First-principles data

crystal	space group	case	theory	remark	result	measured
orthorhombic ordered Ta1.5Nb0.5O5	Pmm2	-	DFT-PBE	-	longest distance from Ta to its first shell of neighbours 2.392 Å	-
Zn2SSe	P3m1	+2% biaxial strain in the (0001) plane	DFT (LDA)	-	lowest optical phonon at the zone centre (negative if imaginary) 59.70 cm⁻¹	-
orthorhombic GeO4Ti	Pmn2_1	using the SnGeO4 cell parameters	DFT-PBE	-	calculated smallest direct gap 1.399 eV	-
triclinic ordered Sn0.25Ge0.25Si0.5O2	P1	+1.5% uniaxial strain parallel to [001]	DFT-r2SCAN	-	volume 18 Å³ per atom	-
TiSiO4	P2	-3.6% uniaxial strain along [010], other dimensions held	SevenNet-0 (machine-learned potential)	-	energy relative to the unstrained cell 7.056 meV/atom; uniaxial stress, positive in tension -3.425 GPa	-
monoclinic ordered Zr0.5Ti0.5H2	C2/m	-	MACE-MPA-0 (machine-learned potential)	doubtful	elastic constant C44 46.31 GPa; Poisson's ratio (Hill average) 0.346; longitudinal speed of sound in a polycrystal 6.637 km/s; transverse speed of sound in a polycrystal 3.224 km/s; elastic Debye temperature 531.7 K	-
molybdenum oxide (MoO3)	-	isolated sheet	DFT-PBEsol	-	lattice constant a 3.664 Å; lattice constant b 3.876 Å; mean distance to the nearest neighbour 1.751 Å; height between the outermost atoms 6.229 Å	-
trigonal lead zinc telluride (PbZn3Te4)	P3m1	-	DFT-PBE	-	hole mass (harmonic mean over directions) 0.361 m_e	-
monoclinic cerium tin oxide (Ce3SnO8)	C2/m	-	DFT-PBEsol	-	density 7.290 g/cm³; mean distance to the nearest neighbour 2.258 Å; lattice constant a 12.62 Å; lattice constant b 3.760 Å; lattice constant c 6.501 Å; β of the conventional cell 99.80 °	-
hexagonal ordered InGa0.5Al0.5O3	P-6m2	biaxially strained by +2.4% in the (0001) plane	PBE0@PBE	-	calculated band gap 4.0 eV	-
hexagonal yttrium nickel boride (YNi4B)	P6/mmm	+1.5% uniaxial strain parallel to [11-20]	PET-OMAD-S (machine-learned potential)	-	energy relative to the unstrained cell 1.734 meV/atom; uniaxial stress, positive in tension 3.042 GPa	-
tetragonal CNNbV	P4/mmm	+2.4% biaxial (001) strain at constant perpendicular cell length	PET-OMAD-S (machine-learned potential)	-	energy relative to the unstrained cell 23.50 meV/atom; mean in-plane stress, positive in tension 15.32 GPa	-
hexagonal tungsten silicide (WSi2)	P6/mmm	-	DFT (LDA)	doubtful	mean Fermi velocity 7.543 10⁵ m/s	-
rhombohedral calcium magnesium sulfide (CaMgS2)	R-3m	using the SrMgS2 cell parameters	DFT-PBE	-	calculated band gap 2.9 eV	-
hexagonal InGaO3	P63/mmc	at 3 GPa	DFT-PBEsol	without LO-TO splitting	highest zone-center phonon 665 cm⁻¹	-
tetragonal Ru-Ni-Al compound RuNiAl2	P4/mmm	-	DFT-r2SCAN	-	density of states within about 0.2 eV of the Fermi level 0.328 states/eV per atom; mean Fermi velocity 5.574 10⁵ m/s	-
monoclinic AsB6P3Sb2	Pm	-	DFT-PBEsol	-	hole mass (harmonic mean over directions) 0.261 m_e	-
tetragonal lead hafnium niobium oxide (Pb2HfNbO6)	P4/mmm	-	DFT-PBE	-	volume 14 Å³ per atom	-
defect chalcopyrite CdGa2Te4	I-4	+2% biaxial strain in the (100) plane	PW91	-	electron effective mass 0.11 electron masses	-
hexagonal ordered Ge0.75Sn0.25	P-6m2	-	DFT (LDA)	-	volume 25 Å³ per atom	-
glaserite-type K3NaSe2O8	P-3m1	-1.5% uniaxial strain along [1-100]	DFT-PBEsol	-	lowest optical phonon at the zone centre (negative if imaginary) 20.25 cm⁻¹; mean electronic relative permittivity 2.568; long-wavelength refractive index (mean over directions) 1.603	-
orthorhombic zirconium tantalum titanium silicide (ZrTaTi2Si4)	Cmmm	+1% uniaxial strain parallel to [100]	DFT-PBEsol	-	longest distance from Ti to its first shell of neighbours 2.909 Å; mean transverse strain -0.319 %	-
orthorhombic Gd-Pt-Ag-Zn compound GdPt2AgZn2	Imm2	biaxially strained by +2.4% in the (001) plane	DFT-PBE	-	lattice constant a 5.387 Å; lattice constant b 5.699 Å; lattice constant c 7.062 Å; density 12.04 g/cm³; mean distance to the nearest neighbour 2.705 Å; shortest distance from Zn to its first shell of neighbours 2.611 Å	-
trigonal ordered AlAs0.5P0.5	P3m1	-	PET-OMat-S (machine-learned potential)	without LO-TO splitting	highest zone-center phonon 404 cm⁻¹	-
monoclinic Li-Ag compound LiAg2	P2/m	+0.5% uniaxial strain parallel to [010]	DFT (LDA)	without LO-TO splitting	highest zone-center phonon 382 cm⁻¹	-
rosiaite-type O6Sb2Sr	-	-	MACE-MPA-0 (machine-learned potential)	-	formation energy -2.1 eV per atom	-
rhombohedral Mo-Re compound MoRe	R-3m	-	DFT-PBE	-	density of states within about 0.2 eV of the Fermi level 0.914 states/eV per atom; mean Fermi velocity 6.287 10⁵ m/s; energy relative to the Cmm2 structure 86.88 meV/atom	-
thortveitite (Sc2Si2O7)	C2/m	+2% biaxial strain in the (001) plane	DFT (LDA)	-	electron effective mass 2.03 electron masses	-
FeB-type HfSi	-	-1% uniaxial strain parallel to [100]	DFT-r2SCAN	-	lattice constant a 6.793 Å; lattice constant b 3.786 Å; lattice constant c 5.229 Å; density 10.20 g/cm³; mean distance to the nearest neighbour 2.575 Å; shortest distance from Hf to its first shell of neighbours 2.695 Å	HfSi (Pnma): a = 6.889, b = 3.772, c = 5.223 Å (diffraction, on the paper's own axes); unstrained HfSi (FeB type, Pnma): density 10.27 g/cm³
trigonal HgS2SeZn2	P3m1	-	DFT (LDA)	-	electron effective mass 0.07 electron masses	-
orthorhombic tin germanide (Sn5Ge)	F222	biaxially strained by -2% in the (001) plane	DFT-PBEsol	-	volume 25 Å³ per atom	-
Cr6AlSi	Pm-3	-	DFT-PBE	-	density of states within about 0.2 eV of the Fermi level 0.733 states/eV per atom	-